PBEsol predicts that delafossite PdCoO2 (-4.5% uniaxial strain along [1-100]) has a lattice constant a of 2.732 Å, a lattice constant c of 17.77 Å, a density of 8.306 g/cm³, a mean distance to the nearest neighbour of 1.891 Å, a shortest distance from O to its first shell of neighbours of 1.859 Å and a longest distance from O to its first shell of neighbours of 1.986 Å. Experimentally, unstrained PdCoO2 (3R delafossite, R-3m) has a = 2.83, c = 17.73 Å (300 K). LDA predicts that hexagonal close-packed Zn (+2.25% biaxial strain in the (11-20) plane) (remark: without LO-TO splitting) has a top optical phonon of 142 cm⁻¹. As measured, unstrained Zn (hcp, P63/mmc) has a highest zone-centre phonon of 4.57 THz (80 K, Γ3+ mode). MACE-MPA-0 (machine-learned potential) predicts that SiGe3 (space group P-6m2) (+2% uniaxial strain along [1-100], other dimensions held) has a lowest optical phonon at the zone centre (negative if imaginary) of 59.98 cm⁻¹. MACE-MPA-0 (machine-learned potential) predicts that MgCd2ZnO4 (space group No. 156) has a lowest optical phonon at the zone centre (negative if imaginary) of 40.58 cm⁻¹. AM05 gives CsCl-type MgAu (at 5 GPa) a density of states within about 0.2 eV of the Fermi level of 0.267 states/eV per atom and a mean Fermi velocity of 13.84 10⁵ m/s. PBE+D3(BJ) gives Li8SiO6 (space group P63cm) (+3% shear strain between [11-20] and [1-100]) a calculated smallest direct gap of 4.639 eV. PBE predicts that Ba3TaTi2O9 (space group No. 123) (-4.5% uniaxial strain along [100], other dimensions held) has a mean distance to the nearest neighbour of 2.135 Å, a shortest distance from O to its first shell of neighbours of 1.942 Å and a longest distance from O to its first shell of neighbours of 2.168 Å. PBEsol predicts that CsRbCa2I6 (space group No. 123) (on the lattice of CsRbPb2I6) has a mean distance to the nearest neighbour of 3.385 Å and a mean distance from the Ca site to its 6 nearest neighbours of 3.128 Å. PBE predicts that PtReS4 (space group P2/m) (at 2 GPa) has a density of states within about 0.2 eV of the Fermi level of 0.535 states/eV per atom. PBEsol gives NaCl-type LaS (at 1.5 GPa) a lattice constant a of 5.773 Å, a density of 5.904 g/cm³, a mean distance to the nearest neighbour of 2.886 Å, a shortest distance from La to its first shell of neighbours of 2.886 Å, a longest distance from La to its first shell of neighbours of 2.886 Å and a change in volume of -1.599 %. Experiment gives LaS (Fm-3m) at ambient pressure a density of 5.61 g/cm³ (x-ray). Experiment gives LaS (rock-salt, Fm-3m) at ambient pressure a = 5.84 Å. HSE06@PBE predicts that rutile GeO2 (space group P42/mnm) (-1% biaxial strain in the (001) plane) has a calculated band gap of 3.05 eV. In the lab, unstrained GeO2 (rutile, P42/mnm) shows a band gap of 4.68 eV (10 K, optical absorption). PBE gives Fe2Ni (space group No. 139) a lattice constant a of 2.498 Å, a lattice constant c of 11.10 Å, a density of 8.173 g/cm³, a mean distance to the nearest neighbour of 2.498 Å, a shortest distance from Ni to its first shell of neighbours of 2.498 Å and a longest distance from Ni to its first shell of neighbours of 2.525 Å. r²SCAN predicts that K2Ag2GeSe4 (space group No. 70) has a volume of 28.1 Å³ per atom. PET-OMat-S (machine-learned potential) predicts that LiO (space group P-62m) has a volume of 8.4 Å³ per atom. Experimentally, LiO (P63/mmc) has a volume of 8.47 Å³/atom (diffraction). r²SCAN gives Mo7CrN8 (space group Pmm2) (+2.4% biaxial strain in the (001) plane) a density of states within about 0.4 eV of the Fermi level of 0.463 states/eV per atom. PBE+D3 predicts that SnZnO2 (space group No. 99) (remark: doubtful: it includes the strain energy of another functional's geometry) has an energy of formation of -1.15 eV per atom. GW (G0W0@PBE) gives HCdOBr (space group No. 186) (on the lattice of HCdOCl) a calculated band gap of 3.27 eV. PBEsol gives a sheet of Sn3Ge5S4Se4 (+2% biaxial strain in its plane) (remark: doubtful) an ionization potential of 4.86 eV. PBEsol gives LuV (space group No. 166) (remark: not the ground state) a net moment of 0.91 μB per atom. HSE06 predicts that SiSn (space group No. 44) (remark: doubtful: the step to a band edge, which was taken from another method's bands, may not hold here) has a calculated band gap of 0.00 eV. HSE06+D3(BJ)-ATM gives ScZnAlO4 (space group No. 160) a calculated band gap of 5.10 eV. r²SCAN gives zinc-blende CdS a volume of 25.5 Å³ per atom. In experiments on it, the volume is 24.81 Å³/atom (diffraction). PBE gives alpha-Ge3N4 a calculated band gap of 1.94 eV. MACE-MPA-0 (machine-learned potential) gives Li2FeO2 (space group No. 164) an elastic constant C11 of 178.5 GPa, an elastic constant C12 of 126.0 GPa, an elastic constant C13 of 84.77 GPa, an elastic constant C33 of 191.3 GPa and an elastic constant C44 of 30.42 GPa. PBE+D3(BJ) gives Sn2VSe3Te3 (space group No. 156) a density of states within about 0.2 eV of the Fermi level of 0.625 states/eV per atom, a spin polarisation near the Fermi level of 41.56 % and a largest spin moment on one atom of 1.471 μB. PBEsol gives MgZnGe2O6 (space group No. 8) (remark: doubtful) a hole mass (harmonic mean over directions) of 4.031 m_e. TPSS gives CaPbHf2O6 (space group No. 123) (remark: doubtful) a hole mass (harmonic mean over directions) of 1.820 m_e. CHGNet 0.3.0+D3(BJ) (machine-learned potential) gives ScHO2 (space group Cmc21) (at 6 GPa) (remark: without LO-TO splitting) a top optical phonon of 2605 cm⁻¹. PBE+D3(BJ) predicts that Ag2S (space group No. 225) (remark: without LO-TO splitting) has a top optical phonon of 87 cm⁻¹. PBE+D3(BJ) gives Ga4TeSe3 (space group No. 156) (+1% uniaxial strain along [0001]) a hole mass (harmonic mean over directions) of 0.169 m_e. r²SCAN gives Nb3Cu (space group No. 221) a density of 8.613 g/cm³, a mean distance to the nearest neighbour of 2.857 Å, a lattice constant a of 4.041 Å and a mean distance from the Nb site to its 12 nearest neighbours of 2.857 Å. GFN1-xTB (tight binding) predicts that Al5B2P7 (space group No. 44) (+3% biaxial strain in the (001) plane) has a volume of 19.2 Å³ per atom.